In experiments on InSb (F-43m) at ambient pressure, the highest zone-centre phonon is 184.8 cm⁻¹. Within DFT (PBE), indium monoantimonide-I (at p = 8 GPa) (remark: without LO-TO splitting) is found to have a highest Γ-point phonon frequency of 202 1/cm.
RhCuAl2 [Fm-3m] was studied in PET-OMAD-S (machine-learned potential) (remark: without LO-TO splitting), where its highest Γ-point phonon frequency equals 307 1/cm.
Within DFT (PBEsol), AlBAs2 [R3m] (remark: without LO-TO splitting) is found to have a highest Γ-point phonon frequency of 633 1/cm.
Within EAM (force field), Ti3W3Al2 [R32] (remark: without LO-TO splitting) is found to have a highest Γ-point phonon frequency of 361 1/cm.
Mo3Cu [Pm-3m] was studied in PET-OMAD-S (machine-learned potential) (remark: without LO-TO splitting), where its highest Γ-point phonon frequency equals 251 1/cm.
ordered PtGe0.5Si0.5 [P4/mmm] was studied in DFT (PBE) (remark: without LO-TO splitting), where its highest Γ-point phonon frequency equals 310 1/cm.
Within DFT (PBEsol), beryllium molybdate [I-4] (remark: without LO-TO splitting) is found to have a highest Γ-point phonon frequency of 1047 1/cm.
Within DFT (r2SCAN), hexagonal titanium diboride (+1.2% axial strain in the [1-100] direction) (remark: without LO-TO splitting) is found to have a highest Γ-point phonon frequency of 881 1/cm.
Within MACE-MPA-0 (machine-learned potential), Ni3Y2S2 [R-3m] (remark: without LO-TO splitting) is found to have a highest Γ-point phonon frequency of 279 1/cm.
Within Stillinger-Weber (force field), Cd2HgSeTe2 [I-4m2] (remark: without LO-TO splitting) is found to have a highest Γ-point phonon frequency of 239 1/cm.
Within DFT (PBEsol), CdZn2S3 [P3m1] (remark: without LO-TO splitting) is found to have a highest Γ-point phonon frequency of 339 1/cm.
Within SevenNet-0 (machine-learned potential), HfV3N4 [P4/mmm] (remark: without LO-TO splitting) is found to have a highest Γ-point phonon frequency of 611 1/cm.
Within DFT (PBEsol), KICl2 [R-3m] (remark: without LO-TO splitting) is found to have a highest Γ-point phonon frequency of 261 1/cm.
ordered GaAs0.75Sb0.25 [I-42m] was studied in DFT (PBEsol) (remark: without LO-TO splitting), where its highest Γ-point phonon frequency equals 257 1/cm.
HfZr2NbN4 [P-6m2] was studied in DFT (PBEsol) (remark: without LO-TO splitting), where its highest Γ-point phonon frequency equals 658 1/cm.
calcium metatantalate [P-31m] was studied in DFT (PBEsol) (remark: without LO-TO splitting), where its highest Γ-point phonon frequency equals 746 1/cm.